Calculated properties

crystal	space group	measured	theory	result
SrBeF<sub>4</sub>	P2<sub>1</sub>/c, No. 14	-	r²SCAN	m* of holes at 10° from the a-axis 4.5 m0; hole effective mass at 10° from the normal to the ab plane 19 m0
BaS<sub>3</sub>	P-42<sub>1</sub>m, No. 113	-	r2SCAN+rVV10	S–S nearest-neighbor distance 2.08 Å; Ba–S nearest-neighbor distance 3.21 Å
Sc<sub>3</sub>AlO	P6<sub>3</sub>/mmc, No. 194	-	r²SCAN	electron occupation of the 3d subshell per scandium atom 1.8; normalized first moment of the occupied Sc 3d projected density of states about E<sub>F</sub> -2.00 eV; electron occupation of the 3p subshell per aluminum atom 2.8; normalized first moment of the occupied Al 3p projected density of states about E<sub>F</sub> -2.04 eV; electron occupation of the 2p subshell per oxygen atom 4.9; normalized first moment of the occupied O 2p projected density of states about E<sub>F</sub> -6.62 eV
Ti4InC2As	P-6m2	-	r²SCAN	ΔH<sub>f</sub> -0.90 eV per atom
Co<sub>2</sub>Rh<sub>2</sub>IrPt<sub>2</sub>	C2/m, No. 12	-	r²SCAN	ΔH<sub>f</sub> -0.01 eV per atom
Ca<sub>2</sub>Ir<sub>2</sub>In	C2/c, No. 15	-	r²SCAN	free-carrier plasma frequency 2.66 eV; rms band velocity at the Fermi level 3.31 ×10⁵ m/s; product of resistivity and mean free path 25.6 ×10⁻¹⁶ Ω m²; minimum unscreened plasma frequency 2.15 eV; maximum Drude plasma frequency 3.16 eV; resistivity–mean free path product along the best axis 20.0 ×10⁻¹⁶ Ω m²
C<sub>5</sub>H<sub>5</sub>Cs	Pnma, No. 62	volume = 13.10 Å³/atom (298 K, diffraction)	r2SCAN+rVV10	V/N 12.2 Å^3/atom
Tl<sub>2</sub>AgInF<sub>6</sub>	Fm-3m, No. 225	-	r²SCAN	ΔH<sub>f</sub> -2.15 eV per atom